Calculated properties

crystal; space group; method; remark; result; measured
CsPbCO3F; P-6m2, no. 187; vdW-DF2; -; atomic volume 19.4 Å³ per atom; volume = 18.35 Å³/atom (293 K, diffraction)
InGa2Sb3; Pmm2, no. 25; PET-MAD-S 1.6 (machine-learned potential); without LO-TO splitting; highest Γ-point phonon frequency 215 cm-1; -